DFT results

Formula; Space group; Case; Method; Remark; Result; experiment
Mg4Ta2Ni3Pd3; No. 123; -; HSE06; -; volume per atom 14.8 Å3/atom; -
Ta2Ir; No. 139; -2% [001] uniaxial strain; MS2; -; theoretical bandgap 0.00 eV; -
InSb; No. 63; -; PBEsol; -; volume per atom 27.0 Å3/atom; InSb (F-43m): volume = 34.12 Å³/atom (diffraction)
KAt; No. 194; -; HSE06; -; "theoretical Eg (direct) 3.913 eV; energy relative to the rock-salt phase 43.82 meV atom⁻¹"; -
Heusler ZrRh2Sn; -; -; r²SCAN; -; formation energy from the elements -0.80 eV per atom; -
Al4NAs3; No. 38; pressurized to 2 GPa; r²SCAN; -; "first-shell Al bond distance (max.) 2.342 Å; dilatation ΔV/V -2.175 %"; -
Fe3Ir; No. 194; +1.5% (0001) biaxial strain; r²SCAN; doubtful; energy relative to the unstrained structure 10.11 meV atom⁻¹; -
KGaGeO4; No. 82; -; r²SCAN; -; formation energy from the elements -2.02 eV per atom; -
B19 TiAu; No. 51; +0.75% [010] uniaxial strain; TASK; -; theoretical bandgap 0.00 eV; -
Si2H7NS; Cc; -0.75% biaxial strain in the (001) plane; HSE06+BSE; doubtful: the cells may differ in a second way, such as a distortion that only some of them made, so their differences needn't come from the stated change; "binding energy E_bind of the lowest momentum-direct exciton 0.546 eV; 589 nm refractive index with excitonic contributions included 2.140"; -
Ti2NbSb; No. 123; in the unit cell of Hf2NbSb; MS-B86bl; -; "density of electronic states g(E) within roughly 0.2 eV on either side of the Fermi level 0.920 states/eV per atom; avg. Fermi velocity vF 2.838 10⁵ m/s"; -
AgCNS; C2/c; +1.5% uniaxial strain along [100]; r²SCAN; -; "unit cell dimension a 8.790 Å; lattice parameter b 8.054 Å; c-axis lattice parameter 8.102 Å; density ρ 3.855 g cm⁻³; avg. NN distance rNN 1.526 Å; shortest S–neighbor distance in the first coordination shell 1.639 Å"; "AgCNS (C2/c): a = 8.792, b = 7.998, c = 8.207 Å (293 K, X-ray diffraction, on the paper's own axes); unstrained AgCNS (C2/c): density = 3.746 g/cm³"
La2Rh4FeSb3; No. 115; -; revTPSS; -; magnetic moment per atom 0.30 Bohr magnetons per atom; -
AlNb2Mo; No. 71; -; r2SCAN+rVV10; -; "density of electronic states g(E) within roughly 0.2 eV on either side of the Fermi level 0.769 states/eV per atom; avg. Fermi velocity vF 3.202 10⁵ m/s"; -
FeCoPd4Ni10; No. 12; -; HSE06; doubtful: it includes the strain energy of another functional's geometry; formation energy from the elements -0.07 eV per atom; -
NiGe2; No. 12; -; SG4; -; theoretical bandgap 0.00 eV; -